Computed values

- PtSiS [Pca21]: DFT-PBEsol cell volume per atom 16.0 Å3/atom
- YbHgSn [P6_3mc]: MACE-MPA-0 (machine-learned potential) cell volume per atom 25.9 Å3/atom
- SrNiF6 [R-3m], -1.5% (11-20) biaxial strain: MACE-MPA-0+D3(BJ) (machine-learned potential) cell volume per atom 12.6 Å3/atom; vs experiment: unstrained SrNiF6 (R-3m): volume = 12.02 Å³/atom (diffraction)
- ordered BaZrAs0.5P0.5 [Imma]: HSE03 cell volume per atom 32.5 Å3/atom
- fluorite-type CoSi2 [Fm-3m], ε_[111] = -1%, uniaxial: CHGNet 0.3.0 (machine-learned potential) cell volume per atom 12.8 Å3/atom; vs experiment: unstrained CoSi2 (Fm-3m): volume = 12.87 Å³/atom (diffraction)
- Mg2ZrCu [I4/mmm]: r2SCAN+SOC cell volume per atom 19.1 Å3/atom
- KGeO6I [P312]: DFT-r2SCAN cell volume per atom 14.7 Å3/atom
- YMoN3 [Ama2], -0.75% (010) biaxial strain: DFT-PBEsol cell volume per atom 14.2 Å3/atom
- Si3MoRu2 [P4/mmm]: r2SCAN+SOC cell volume per atom 12.8 Å3/atom
- Na3BiS4 [I-43m]: DFT-PBEsol cell volume per atom 22.8 Å3/atom
- BaLa2ZrO6 [R3]: SevenNet-l3i5 (machine-learned potential) cell volume per atom 17.4 Å3/atom
- Cu2CaGeTe4 [I-42m]: DFT-PBEsol cell volume per atom 29.5 Å3/atom
- Ta2WTiC4 [Amm2]: BEEF-vdW cell volume per atom 11.2 Å3/atom
- LaIrRh [Imma]: MACE-MPA-0 (machine-learned potential) cell volume per atom 19.3 Å3/atom
- Ge5Si3 [Pm]: GFN1-xTB (tight binding) cell volume per atom 23.4 Å3/atom
- marcasite-type RuN2, at a pressure of 9 GPa: r2SCAN-L cell volume per atom 8.9 Å3/atom